DFT results

α-PbO2-type TiO2, [001] axis strained by +1.6%, remaining dimensions unchanged
functional: MACE-MPA-0 (machine-learned potential)
lowest optical phonon at the zone centre (negative if imaginary): 89.24 cm⁻¹

HfTiAg (I4mm)
functional: DFT (PBEsol)
volume: 18 Å³/atom

ZnCdSSe (Pm), under uniaxial strain of +1% in the [010] direction
functional: DFT (PBEsol)
hole mass (harmonic mean over directions): 0.239 m_e

LaB2 (P6/mmm)
functional: DFT (PBEsol)
volume: 13 Å³/atom

In3AsSb2 (I-4m2), +1.5% biaxial strain in the (001) plane
functional: DFT (PBEsol)
lowest optical phonon at the zone centre (negative if imaginary): 36.18 cm⁻¹

Fe3CoPt4 (C2/m)
functional: EAM (force field)
shear modulus (Hill average): 59.39 GPa
Young's modulus (Hill average): 163.4 GPa
Poisson's ratio (Hill average): 0.376
longitudinal speed of sound in a polycrystal: 4.278 km/s
transverse speed of sound in a polycrystal: 1.910 km/s
elastic Debye temperature: 274.0 K

Al4SbP3 (P-43m), [001] axis strained by +2%, remaining dimensions unchanged
functional: HSE06@PBE
theoretical band gap: 1.2 eV

MoCrSi2 (P21)
functional: PET-OMat-S (machine-learned potential)
formation energy: -0.3 eV/atom

WMo3S8 (P-6m2), [11-20] axis strained by +1.5%, remaining dimensions unchanged
functional: r2SCAN meta-GGA
hole mass (harmonic mean over directions): 0.661 m_e

thortveitite-type Y2Si2O7, under uniaxial strain of +3% in the [001] direction
functional: rSCAN
theoretical smallest direct gap: 5.443 eV

SiC (Imm2)
functional: DFT (PBEsol)
lattice constant a: 2.937 Å
lattice constant b: 2.938 Å
lattice constant c: 24.37 Å
density: 3.166 g/cm³
mean distance to the nearest neighbour: 1.810 Å
shortest distance from Si to another atom: 1.848 Å
measured: SiC (phase not stated): density = 3.16 g/cm³ (ceramic, 293 K, sintered)

CdSnSe2 (P-4m2)
functional: MACE-MPA-0 (machine-learned potential)
volume: 34 Å³/atom

ZrTiS4 (P-3m1), biaxial ε_∥ = +2.4%, (0001) plane
functional: PBE+D3(BJ)
energy relative to the unstrained cell: 10.86 meV/atom
mean in-plane stress, positive in tension: 3.633 GPa

Co5Ni2Cu (P3m1)
functional: DFT-LDA
formation energy: 0.0 eV/atom

Ge7Sn (P3m1), biaxial ε_∥ = +1%, (0001) plane
functional: r2SCAN+rVV10
energy relative to the unstrained cell: 2.434 meV/atom
mean in-plane stress, positive in tension: 1.589 GPa

rutile NbO2 (P42/mnm)
functional: DFT (PBE)
volume: 12 Å³/atom
measured: NbO2 (I41/a): volume = 11.59 Å³/atom (diffraction)

LuOCl (P4/nmm)
functional: SevenNet-0 (machine-learned potential)
formation energy: -3.1 eV/atom
measured: LuOCl (phase not stated): formation enthalpy = -990 kJ/mol, or -3.42 eV/atom (298 K)

Ba2F3Cl (R3m)
functional: SevenNet-0 (machine-learned potential)
lowest optical phonon at the zone centre (negative if imaginary): 50.05 cm⁻¹

CsPbBr2I (Imma), C2/m ordered phase
functional: PBE+D3(BJ)
remark: doubtful: it includes the strain energy of another functional's geometry
energy relative to the P4/mmm order: 1.222 meV/atom

Mo2SSe3 (P-6m2)
functional: rev-vdW-DF2
remark: doubtful: it includes the strain energy of another functional's geometry
energy relative to the P3m1 order: 3.061 meV/atom

GaB2N2As (P3m1), at 10 GPa
functional: DFT (PBEsol)
density of states within about 0.2 eV of the Fermi level: 0.067 states/eV per atom

NaCl-type SnP, under uniaxial strain of -1.5% in the [001] direction
functional: vdW-DF2
volume: 25 Å³/atom

BaSrRuO4 (I4mm)
functional: DFT (PBEsol)
lattice constant a: 3.891 Å
lattice constant c: 13.10 Å
density: 6.533 g/cm³
mean distance to the nearest neighbour: 2.158 Å
shortest distance from Ru to its first shell of neighbours: 1.946 Å
longest distance from Ru to its first shell of neighbours: 2.107 Å

IrPtCu (P3m1)
functional: PET-OMat-S (machine-learned potential)
volume: 14 Å³/atom

Zn5S4Se (R3m), at 6 GPa
functional: PET-OMat-S (machine-learned potential)
volume: 19 Å³/atom

Cu3TeS3Cl (R3m), +3% biaxial strain in the (0001) plane
functional: WC
hole mass (harmonic mean over directions): 0.750 m_e

D022 TiAl3 (I4/mmm), under 4.5 GPa pressure
functional: DFT (PBEsol)
remark: without LO-TO splitting
highest zone-center phonon: 369 cm-1

AlN
functional: r2SCAN meta-GGA
shear modulus (Hill average): 133.8 GPa
Young's modulus (Hill average): 331.8 GPa
elastic constant C11: 412.1 GPa
elastic constant C12: 139.7 GPa
elastic constant C13: 105.8 GPa
measured: shear modulus = 130.8 GPa, Young's modulus = 310 GPa (hexagonal), C11 = 410 GPa, C12 = 149 GPa (wurtzite, 298 K), C13 = 99 GPa (wurtzite, 298 K)

InGaNSb (Cm)
functional: r2SCAN+rVV10
volume: 21 Å³/atom

InAlO3 (R3c), +4.5% biaxial strain in the (11-20) plane
functional: PBE+D3
theoretical band gap: 2.0 eV

NaCl-type AgF
functional: PET-OMAD-S (machine-learned potential)
elastic constant C11: 90.82 GPa
elastic constant C12: 64.61 GPa
elastic constant C44: -4.92 GPa

TaMo3As4 (P-6m2)
functional: DFT (PBE)
density of states within about 0.2 eV of the Fermi level: 0.412 states/eV per atom